N12 gives Al7PSb6 in No. 119 a volume per atom of 27.2 A^3/atom.
PBEsol predicts that TlAgMnSnBr6 in No. 146 has a maximum local spin moment of 4.330 μ_B and a median optical transition energy of 4.988 eV.
HSE06+BSE predicts that corundum-type Mg4Ta2O9 in P-3c1 has a ground-state direct-exciton binding energy of 1.055 eV, a photon energy of the first optically allowed exciton resonance of 5.115 eV and an index of refraction n at a wavelength of 589 nm accounting for electron-hole attraction of 1.998.
PBEsol predicts that InGaAlTe4 in P-421m (P-4 order with 33% unlike pairs) has a density of states N(E) averaged over approximately E_F ± 0.4 eV of 0.275 states/eV per atom and a ΔE vs. I-4 order of 8.576 meV/atom.
GFN1-xTB (tight binding) predicts that NbPt3S8 in No. 164 ((0001) biaxial strain, ε = +3.6%) (remark: doubtful: it relaxed to a cell whose proportions differ from the given one's by over 8%) has a density of states N(E) averaged over approximately E_F ± 0.4 eV of 0.637 states/eV per atom, a total energy per atom referenced to zero strain of 12.08 meV/atom and an avg. in-plane stress (+ = tension) of 3.214 GPa.
HSE06 gives FeC6Ge2N6 in No. 147 (remark: doubtful: the cell's symmetry or starting geometry may have kept it from a lower structure) a theoretical VBM–CBM gap of 5.04 eV.
r2SCAN predicts that RuCo2GeSi2 in No. 38 has a net magnetic moment μ of 0.31 Bohr magnetons per atom.
r2SCAN gives Al2Te3 (aluminium telluride) in No. 109 a volume per atom of 35.8 A^3/atom.
SevenNet-0 (machine-learned potential) predicts that Co3Pd5 in No. 25 (remark: without LO-TO splitting) has a top zone-centre optical mode of 246 1/cm.
MACE-MPA-0 (machine-learned potential) predicts that LaSnO2Br in No. 8 has a volume per atom of 21.1 A^3/atom.
SG4 gives Sr2CoGe in No. 160 a volume per atom of 30.0 A^3/atom.
PBEsol predicts that Sr4MgTe5 in I4/mmm has an E_form of -1.50 eV/atom.
OFR2 predicts that HfAl2Ta6C6 in Immm has a density of states N(E) averaged over approximately E_F ± 0.4 eV of 0.386 states/eV per atom.
r2SCAN+D3(BJ)-ATM gives YGaSnSi in No. 123 (+3% biaxial strain parallel to (110), zero out-of-plane strain) a density of states N(E) averaged over approximately E_F ± 0.2 eV of 0.387 states/eV per atom, a total energy per atom referenced to zero strain of 18.32 meV/atom and an avg. in-plane stress (+ = tension) of 4.339 GPa.
r2SCAN gives ZnAl2GeO6 in No. 123 a volume per atom of 10.3 A^3/atom.
MS1 gives PtAu2Ag4 in Cmmm a volume per atom of 16.8 A^3/atom.
AM05 gives YRh3Si2 in P6/mmm a volume per atom of 15.6 A^3/atom.
PBEsol gives Hg4ZnSe4Te in No. 44 a volume per atom of 28.7 A^3/atom.
PET-OMat-S (machine-learned potential) gives BaPtGe in No. 198 ((001) biaxial strain, ε = -1%) a total energy per atom referenced to zero strain of 1.033 meV/atom and an avg. in-plane stress (+ = tension) of -0.593 GPa.
PBEsol+SOC predicts that PdPtNi6 in No. 187 (ferromagnetic) has a density of states N(E) averaged over approximately E_F ± 0.2 eV of 1.848 states/eV per atom, a maximum local spin moment of 0.685 μ_B and a highest atom-resolved orbital moment m_L in absolute value of 0.103 μ_B.
r2SCAN+D3(BJ) gives RbAsH6 in No. 47 (P = 2.5 GPa) a density ρ of 2.873 g/cc, a mean nearest-neighbour distance of 1.452 Å and a mean distance between the arsenic site and the 8 closest atoms of 2.290 Å.
PBEsol predicts that BaAg2As2 in I4/mmm has a density ρ of 7.404 g/cc, a mean nearest-neighbour distance of 2.813 Å, a unit-cell edge length a of 4.484 Å, a length of lattice vector c of 11.22 Å and a mean distance between the silver site and the 4 closest atoms of 2.693 Å. Experiment gives it a = 4.603, c = 10.867 Å (single crystal, 295 K, single-crystal and powder X-ray diffraction).
r2SCAN+SOC predicts that CrMoRu6 in No. 187 (uniaxial strain ∥ [11-20]: +2%) has a density of states N(E) averaged over approximately E_F ± 0.2 eV of 1.055 states/eV per atom.
PBEsol predicts that PtLi7 in No. 225 has a density of states N(E) averaged over approximately E_F ± 0.2 eV of 0.344 states/eV per atom.
r2SCAN+D3(BJ) gives Hf2ReS3Se3 in No. 8 ((001) biaxial strain, ε = +0.5%) a unit-cell edge length a of 12.93 Å, a length of lattice vector b of 3.440 Å, a length of lattice vector c of 10.23 Å, a density ρ of 7.375 g/cc, a mean nearest-neighbour distance of 2.515 Å and a smallest first-neighbour distance of sulfur of 2.426 Å.
PBEsol predicts that CoPd in No. 51 ((001) biaxial strain, ε = +3%) has a volume per atom of 13.1 A^3/atom.
r2SCAN predicts that Sr2MgS3 in P-3m1 has a bulk modulus B_0 of 59 GPa.
r2SCAN predicts that BeZnSiGeAs4 in No. 1 has a CBM effective mass of 0.34 m0.
SevenNet-0 (machine-learned potential) gives V2NbCo3 in No. 123 (remark: doubtful: it relaxed to a cell whose proportions differ from the given one's by over 8%) a bulk modulus B_0 of 167 GPa.
PET-OMAD-S (machine-learned potential) gives Ta5Cd2C3 in No. 166 an E_form of -0.44 eV/atom.
PBEsol predicts that KVN2 in Fd-3m (remark: without LO-TO splitting) has a top zone-centre optical mode of 1089 1/cm.
r2SCAN gives MgSn5O6 in P4mm (-2% biaxial strain in the (001) plane) (remark: doubtful: the gap is so narrow that the bands may be inverted) a CBM effective mass of 0.37 m0.